Simulation summary

At the a symmetry test for piezoelectricity level, LaNaSe2 (space group R-3m) shows an absolute c-axis piezoelectric strain coefficient d_33 of 0.0 pC/N, a maximum thickness-mode coupling k_t² for longitudinal bulk acoustic waves of 0.0 %, a maximum longitudinal piezoelectric strain coefficient of 0.0 pC/N, an e_33,max of 0.00 C/m², a maximum effective transverse piezoelectric coefficient e31,f of 0.00 C/m² and a maximum longitudinal piezoelectric voltage coefficient of 0 mV m/N.
According to r2SCAN+rVV10, AcCsGeTe4 (space group P2_1) has a crystallographic density D_x of 5.58 g cm⁻³, an E_compound − E_competing phases of 4 meV/atom and a cohesion energy of 3.75 eV per atom.
At the a calculation of effective masses (r2SCAN on HSE06's structure, without spin-orbit coupling) level, cadmium monoxide (space group P4_2/mnm) shows a depth of the highest opposite-spin valence state below the valence band maximum of 0.00 eV and a larger of the average electron and hole effective masses in r2SCAN of 0.61 m0.
According to r2SCAN+rVV10, Cu2IrPt4Rh2 (space group I4mm) has a volume of 13.8 Å3/atom.
According to r2SCAN, half-Heusler LiMgSb (space group F-43m) has a crystallographic density D_x of 3.48 g cm⁻³ and a cohesion energy of 2.65 eV per atom.
According to r2SCAN, AsBaH (space group Cmcm) has a magnetization M of 0.00 Bohr magnetons per atom.
At the PBEsol level, SrPd2Cu3 (space group P6/mmm) shows a crystallographic density D_x of 8.31 g cm⁻³ and a density of states at the Fermi energy of 0.32 per eV per atom.
At the r2SCAN level, cadmium metatitanate (space group R3c) shows a magnetization M of 0.00 Bohr magnetons per atom.
At the PBEsol level, Be2H2Ni5 (space group I4/mmm) shows a bulk resistivity at room temperature of 5.8 micro-ohm cm.
According to isotropic Eliashberg theory in r2SCAN, PtZnGe (space group P42/mmc) has a superconducting critical temperature T_c (isotropic Migdal–Eliashberg, r2SCAN) of 3.8 K.
According to anisotropic Eliashberg theory in PBEsol, Be2CuPt (space group Fm-3m) has a T_c obtained by solving the anisotropic Eliashberg equations of 1.1 K.
According to r2SCAN+rVV10, orthorhombic SiP2 (space group Pnma) has a calculated E_g^dir of 1.53 eV. When it is measured, the smallest direct gap is 2.26 eV (orthorhombic layered, polarisation-resolved reflectance contrast).